Q: What does GGA-PBE give for TaWC2 in Imm2, No. 44?
A: The computed bandgap energy is 0.0 eV.

Task: estimate the GGA-PBEsol result for HgAlInS2Se2 in C2.
Answer: computed bandgap energy 1.2 eV

Q: What does HSEsol give for rock-salt sodium fluoride in Fm-3m, No. 225 (at 8 GPa)?
A: The computed bandgap energy is 9.3 eV.
In the lab, NaF (NaCl structure, Fm-3m) at ambient pressure shows a band gap of 11.6 eV.

Task: estimate the GGA-PBEsol result for TaPF in Cmmm, No. 65.
Answer: computed bandgap energy 0.0 eV

Q: What does B3LYP give for ZrTiS4 in P4/nbm?
A: The computed bandgap energy is 1.6 eV.

Q: What does r²SCAN give for a 2D sheet of HfSSe?
A: The computed bandgap energy is 1.0 eV.

Q: What does GGA-PBE give for ZrO2 in P42/nmc?
A: The computed bandgap energy is 4.1 eV.
In experiments on ZrO2 (P42/nmc), the band gap is 5.8 eV (tetragonal).

Task: estimate the HSE06@PBE result for K2GeBr6 in P21/c.
Answer: computed bandgap energy 2.0 eV

Task: estimate the GW (G₀W₀@LDA) result for 3C-carborundum in F-43m, No. 216.
Answer: computed bandgap energy 2.3 eV
In experiments on SiC (F-43m), the band gap is 2.2 eV (β (cubic, diamond-type)).

Q: What does LAK give for ScB2N3 in Fmm2, No. 42 (with the lattice vectors of AlB2N3)?
A: The computed bandgap energy is 2.0 eV.

Q: What does PBE+D3(BJ)+SOC give for GeC3 in P-6m2, No. 187?
A: The computed bandgap energy is 0.0 eV.

Q: What does r²SCAN give for B3N2P in Imm2, No. 44 (+1.6% [100] uniaxial strain, lateral dimensions fixed)?
A: The computed bandgap energy is 1.2 eV.

Q: What does GGA-PBEsol give for Mg4CuO5 in I4/mmm?
A: The computed bandgap energy is 0.0 eV.

Q: What does GW (G₀W₀@PBE) give for HfTiCl8 in P2, No. 3?
A: The computed bandgap energy is 5.0 eV.

Task: estimate the LAK result for HfZrSiGe in Pm (+2% biaxial strain in the (001) plane, other dimensions held).
Answer: computed bandgap energy 0.0 eV

Q: What does r2SCAN+D3(BJ) give for HgZn3S4 in Pm, No. 6 (+3% equibiaxial strain in (010))?
A: The computed bandgap energy is 1.3 eV.

Q: What does GGA-PBEsol give for GaAs (gallium(III) arsenide) in R-3m, No. 166 (remark: doubtful: the gap is so narrow that the bands may be crossed or inverted)?
A: The computed bandgap energy is 0.1 eV.
As measured, GaAs (phase not stated) has a band gap of 1.43 eV (low-temperature grown).

Q: What does HSE06@PBE give for SnGa2O4 in Ama2, No. 40 ([001]–[100] shear strain: +4.5%)?
A: The computed bandgap energy is 4.1 eV.

Q: What does rev-vdW-DF2 give for Ge5S3Se7 in Cm, No. 8 (with the lattice vectors of Sn5S3Se7)?
A: The computed bandgap energy is 0.0 eV.

Task: estimate the GGA-PBE result for BaPbO2S in P4/mmm, No. 123 (with the lattice vectors of BaSnO2S).
Answer: computed bandgap energy 0.0 eV

Q: What does PBEsol+D3 give for Sn5MgO6 in P4mm (at 4 GPa)?
A: The computed bandgap energy is 0.0 eV.

Q: What does HSE06 give for wurtzite zinc telluride (+1.6% equibiaxial strain in (0001))?
A: The computed bandgap energy is 1.7 eV.
In experiments on ZnTe (P63mc), the band gap is 2.3 eV (nanostructure, micro-photoluminescence of single nanowires at room temperature).

Q: What does GGA-PBEsol give for Sn2TaNb3Ge4Sb2 in I4mm, No. 107 (with the lattice vectors of Bi2TaNb3Ge4Sb2)?
A: The computed bandgap energy is 0.0 eV.

Task: estimate the HSE06 result for SrPbZrTiO6 in Pmm2, No. 25 (uniaxial strain ∥ [001]: +3%).
Answer: computed bandgap energy 3.7 eV

Q: What does HSE06 give for β-indium(II) selenide?
A: The computed bandgap energy is 1.2 eV.
Measurements on it find a band gap of 1.28 eV.

Q: What does GFN1-xTB (tight binding) give for GeSi11 in P-4m2 (+1.2% biaxial strain in the (001) plane)?
A: The computed bandgap energy is 0.4 eV.

Q: What does HSE06@PBE give for rock-salt calcium sulphide in Fm-3m, No. 225?
A: The computed bandgap energy is 3.6 eV.
When it is measured, the band gap is 4.4 eV (indirect).

Task: estimate the r²SCAN result for NiAs-type MoN in P63/mmc (+1.5% uniaxial strain along [1-100]).
Answer: computed bandgap energy 0.0 eV
When unstrained MoN (hexagonal, ordered, P63mc) is measured, the band gap is 0 eV (a metal, no gap).

Task: estimate the r2SCAN+SOC result for ThB6 in Pm-3m (+1.6% biaxial strain in the (001) plane, other dimensions held).
Answer: computed bandgap energy 0.0 eV
In experiments on unstrained ThB6 (CaB6 type, Pm-3m), the band gap is 0 eV (a metal, no gap).

Task: estimate the GW (G₀W₀@PBEsol) result for Cu2InAlO4 in P-3m1, No. 164 (with the lattice vectors of Cu2InGaO4).
Answer: computed bandgap energy 1.6 eV

Task: estimate the HSE06@PBE result for In3GaSe4 in P3m1 (-1% biaxial strain in the (0001) plane).
Answer: computed bandgap energy 1.1 eV

Task: estimate the GW (G₀W₀@PBE) result for tetragonal perovskite lead titanium oxide.
Answer: computed bandgap energy 3.6 eV